Simulation summary

1. Nb4VGe (space group Amm2): r2SCAN density ρ 8.207 g cm⁻³, mean NN distance 2.747 Å, unit-cell parameter a 3.422 Å, b 4.378 Å, lattice constant c 13.37 Å, mean bond length at the V site for 8-fold coordination 2.770 Å
2. cubic AgCu$_3$Sc$_4$ (space group No. 229): PBEsol density ρ 5.722 g cm⁻³, mean NN distance 2.825 Å, unit-cell parameter a 6.524 Å, mean bond length at the Ag site for 8-fold coordination 2.825 Å, mean bond length at the Cu site for 8-fold coordination 2.825 Å
3. orthorhombic rubidium tribromoplumbate (space group No. 62): r2SCAN density ρ 4.904 g cm⁻³, mean NN distance 3.088 Å, unit-cell parameter a 9.538 Å, b 4.590 Å, lattice constant c 16.47 Å, mean bond length at the Rb site for 9-fold coordination 3.655 Å [experimental value: a = 9.354, b = 4.591, c = 16.372 Å (on the paper's own axes)]
4. Sc2Ti4C3 (space group C2/m): r2SCAN density ρ 4.033 g cm⁻³, mean NN distance 2.136 Å, unit-cell parameter a 5.464 Å, b 9.448 Å, lattice constant c 5.375 Å, angle β between the conventional lattice vectors a and c 109.6 deg
5. orthorhombic AlAuMg (space group No. 63): r2SCAN density ρ 7.617 g cm⁻³, mean NN distance 2.714 Å, unit-cell parameter a 4.217 Å, b 9.719 Å, lattice constant c 5.282 Å, average distance from the Au site to its 11 nearest neighbors 2.853 Å
6. tetragonal ordered In$_{0.25}$Al$_{0.25}$Ga$_{0.5}$As (space group No. 82): HSE06 density ρ 4.981 g cm⁻³, mean NN distance 2.483 Å, unit-cell parameter a 5.791 Å, lattice constant c 11.55 Å, mean bond length at the Ga site for 4-fold coordination 2.468 Å, mean bond length at the Al site for 4-fold coordination 2.472 Å
7. hexagonal PbCuLa (space group No. 186): PBEsol density ρ 9.288 g cm⁻³, mean NN distance 2.872 Å, unit-cell parameter a 4.678 Å, lattice constant c 7.729 Å, average distance from the Cu site to its 7 nearest neighbors 2.967 Å
8. triclinic Sb$_4$O$_7$ (space group No. 2): r2SCAN density ρ 6.078 g cm⁻³, mean NN distance 1.985 Å, unit-cell parameter a 6.633 Å, b 7.396 Å, lattice constant c 7.426 Å, mean first-shell distance at the Sb site 2.209 Å
9. cubic InCuAuHf (space group No. 216): r2SCAN density ρ 13.02 g cm⁻³, mean NN distance 2.841 Å, unit-cell parameter a 6.562 Å, average distance from the Au site to its 8 nearest neighbors 2.841 Å
10. monoclinic ordered TiSi$_{0.5}$Ge$_{1.5}$ (space group No. 8): r2SCAN density ρ 6.109 g cm⁻³, mean NN distance 2.708 Å, unit-cell parameter a 9.329 Å, b 3.067 Å, lattice constant c 7.003 Å, angle β between the conventional lattice vectors a and c 112.0 deg
11. cubic AlCa$_3$O (space group No. 221), +0.5% uniaxial strain along [110]: r2SCAN (remark: doubtful: the k-mesh, or the interpolation on it, may be too coarse) density ρ 2.407 g cm⁻³, shortest O nearest-neighbour distance 2.406 Å, distance from oxygen to the furthest atom in its first coordination sphere 2.419 Å, mean transverse strain ε$_{trans}$ -0.107 %
12. monoclinic TlCaSbI$_4$Br$_2$ (space group No. 5): r2SCAN density ρ 4.467 g cm⁻³, mean NN distance 2.987 Å, unit-cell parameter a 7.696 Å, b 13.33 Å, lattice constant c 7.490 Å, angle β between the conventional lattice vectors a and c 91.22 deg
13. monoclinic Sr$_6$S$_5$ (space group No. 12): r2SCAN density ρ 3.439 g cm⁻³, mean NN distance 3.015 Å, unit-cell parameter a 7.403 Å, b 12.82 Å, lattice constant c 7.405 Å, angle β between the conventional lattice vectors a and c 109.5 deg
14. orthorhombic In$_2$Al$_2$As$_3$Bi (space group No. 25): r2SCAN density ρ 5.378 g cm⁻³, mean NN distance 2.564 Å, unit-cell parameter a 4.253 Å, b 4.287 Å, lattice constant c 12.15 Å, average distance from the Bi site to its 4 nearest neighbors 2.767 Å
15. TiPd4 (space group I4/m): r2SCAN density ρ 10.55 g cm⁻³, mean NN distance 2.737 Å, unit-cell parameter a 6.224 Å, lattice constant c 3.848 Å, average distance from the Pd site to its 12 nearest neighbors 2.764 Å
16. PbGe2S2Se (space group Cmc21): HSE06 density ρ 5.069 g cm⁻³, mean NN distance 2.524 Å, unit-cell parameter a 17.50 Å, b 6.189 Å, lattice constant c 5.995 Å, average distance from the Ge site to its 6 nearest neighbors 3.056 Å
17. rhombohedral Al$_5$Ga$_2$Sb$_7$ (space group No. 160): r2SCAN density ρ 4.562 g cm⁻³, mean NN distance 2.667 Å, unit-cell parameter a 4.362 Å, lattice constant c 74.68 Å, average distance from the Sb site to its 4 nearest neighbors 2.670 Å
18. tetragonal ZrRu$_2$Ge (space group No. 123): r2SCAN density ρ 9.981 g cm⁻³, mean NN distance 2.707 Å, mean bond length at the Ge site for 8-fold coordination 2.707 Å, mean bond length at the Zr site for 8-fold coordination 2.707 Å
19. ZrTiSnTe6 (space group P3m1): r2SCAN+D3(BJ) density ρ 6.248 g cm⁻³, mean NN distance 2.871 Å, unit-cell parameter a 3.973 Å, lattice constant c 19.90 Å, average distance from the Te site to its 3 nearest neighbors 2.871 Å
20. YAuZn2Ge (space group I4mm): r2SCAN density ρ 8.691 g cm⁻³, mean NN distance 2.647 Å, unit-cell parameter a 4.035 Å, lattice constant c 11.48 Å, average distance from the Y site to its 16 nearest neighbors 3.317 Å
21. tetragonal Zr$_2$GeTiO$_8$ (space group No. 82): r2SCAN density ρ 5.617 g cm⁻³, mean NN distance 1.865 Å, unit-cell parameter a 4.920 Å, lattice constant c 10.52 Å, average distance from the Ti site to its 4 nearest neighbors 1.850 Å
22. HfSc3Ir2 (space group Fmm2): r2SCAN density ρ 9.630 g cm⁻³, mean NN distance 2.751 Å, unit-cell parameter a 5.850 Å, b 8.931 Å, lattice constant c 9.212 Å, average distance from the Ir site to its 10 nearest neighbors 2.805 Å
23. TiTe2S (space group P21/m): r2SCAN+D3(BJ) density ρ 5.857 g cm⁻³, mean NN distance 2.566 Å, unit-cell parameter a 5.408 Å, b 3.641 Å, lattice constant c 9.847 Å, angle β between the conventional lattice vectors a and c 101.4 deg
24. rhombohedral PbLiF$_3$ (space group No. 160): r2SCAN density ρ 7.485 g cm⁻³, mean NN distance 2.017 Å, unit-cell parameter a 5.505 Å, lattice constant c 6.876 Å, average distance from the Pb site to its 3 nearest neighbors 2.428 Å
25. trigonal ordered Si$_{0.4375}$Ge$_{0.5625}$ (space group No. 156): r2SCAN density ρ 4.104 g cm⁻³, mean NN distance 2.398 Å, unit-cell parameter a 3.918 Å, lattice constant c 25.88 Å, average distance from the Si site to its 4 nearest neighbors 2.397 Å
26. Ca2Mg2AsTe2Cl (space group Imm2): r2SCAN density ρ 3.762 g cm⁻³, mean NN distance 2.830 Å, unit-cell parameter a 5.868 Å, b 6.013 Å, lattice constant c 12.37 Å, average distance from the Te site to its 6 nearest neighbors 3.032 Å
27. ScSi2TaO8 (space group I-4m2): r2SCAN density ρ 5.481 g cm⁻³, mean NN distance 1.696 Å, unit-cell parameter a 6.485 Å, lattice constant c 5.908 Å, average distance from the Sc site to its 8 nearest neighbors 2.195 Å
28. pyrite-type magnesium dioxide, -1% biaxial strain in the (001) plane: r2SCAN density ρ 3.374 g cm⁻³, mean NN distance 1.681 Å, shortest Mg nearest-neighbour distance 2.055 Å, distance from magnesium to the furthest atom in its first coordination sphere 2.077 Å, lattice strain Δd/d$_0$ of the (001) planes 0.610 % [experimental value: unstrained MgO2 (Pa-3): density 3.3 g/cm³]
29. orthorhombic ordered VTa$_{0.5}$Nb$_{0.5}$C$_2$ (space group No. 25): PBEsol density ρ 8.850 g cm⁻³, mean NN distance 2.107 Å, unit-cell parameter a 3.042 Å, b 4.313 Å, lattice constant c 6.061 Å, average distance from the V site to its 6 nearest neighbors 2.120 Å
30. rhombohedral BiNa$_2$CsBr$_6$ (space group No. 146): r2SCAN density ρ 4.058 g cm⁻³, mean NN distance 2.963 Å, unit-cell parameter a 7.666 Å, lattice constant c 20.92 Å, average distance from the Cs site to its 6 nearest neighbors 3.677 Å
31. monoclinic TlCaSbBr$_2$Cl$_4$ (space group No. 5): r2SCAN density ρ 3.611 g cm⁻³, mean NN distance 2.769 Å, unit-cell parameter a 7.209 Å, b 12.27 Å, lattice constant c 6.950 Å, angle β between the conventional lattice vectors a and c 92.06 deg
32. tetragonal Ca$_2$LiNS (space group No. 123): r2SCAN density ρ 2.504 g cm⁻³, mean NN distance 2.347 Å, unit-cell parameter a 4.757 Å, lattice constant c 3.903 Å, average distance from the S site to its 12 nearest neighbors 3.172 Å